Computed values

WO3 (P-42_1c)
functional: r²SCAN+rVV10
V/N: 12.9 Å^3/atom
experiment: WO3 (P21/c): volume 13.22 Å³/atom (diffraction)

YFeOs (Imma)
functional: r²SCAN
shear modulus G: 66 GPa
Young's modulus: 173 GPa

YRh6H12 (R-3)
functional: r²SCAN
shear modulus G: 32 GPa
Young's modulus: 89 GPa

LaMgTiN3 (C2/c)
functional: r²SCAN
net magnetic moment μ: 0.00 Bohr magnetons per atom